DFT results

* BiNbO4 (Cmc21): HSE06 hybrid DFT volume per atom 14.0 Å^3/atom; vs lab value: BiNbO4 (P-1): volume = 13.55 Å³/atom (diffraction)
* monoclinic ordered AgScS1.5Se0.5 (C2), +2% biaxial strain in the (001) plane: DFT (PBEsol) volume per atom 24.1 Å^3/atom
* HgMg3SeTe3 (P3m1): r2SCAN meta-GGA hole eff. mass (directional harmonic avg.) 0.271 mₑ
* tetragonal AuPd (I4_1/amd), on the lattice of PtPd: r2SCAN meta-GGA theoretical VBM–CBM gap 0.00 eV
* rhombohedral Mo3PtSe8 (R-3): DFT-LDA electronic DOS in a window of about ±0.4 eV centered on the Fermi energy 0.732 states/eV per atom, spin polarisation near the Fermi level -10.44 %, maximum site-projected spin moment 0.927 μ_B
* FeCu2Al4 (I4/mmm): optB86b-vdW electronic DOS in a window of about ±0.2 eV centered on the Fermi energy 0.475 states/eV per atom
* rutile SnO2, at 10 GPa: DFT (PBEsol) lowest Γ-point phonon frequency excluding acoustic modes (imaginary reported as negative) 40.40 cm^-1
* rhombohedral BaCaCuIn (R3m): r2SCAN meta-GGA mass density 4.140 g/cm³, average nearest-neighbor distance 3.016 Å, unit cell dimension a 4.666 Å, cell length c 22.70 Å, average In-site bond length (3 nearest neighbors) 2.694 Å
* tetragonal Pd8Te (I4/mmm), -1% uniaxial strain along [001]: r2SCAN meta-GGA volume per atom 15.6 Å^3/atom
* orthorhombic CdSnBiSb (I2_12_12_1): r2SCAN meta-GGA bulk modulus 39 GPa
* tetragonal SrRuO3 (I4/mcm), +2% uniaxial strain along [001]: HSE06 hybrid DFT theoretical VBM–CBM gap 0.00 eV; vs lab value: unstrained SrRuO3 (Pnma): band gap = 0 eV (a metal, no gap)
* VAu5 (P2/m): DFT (PBEsol) vt (polycrystal) 1.456 km s⁻¹, elastic Debye temperature θD 192.2 K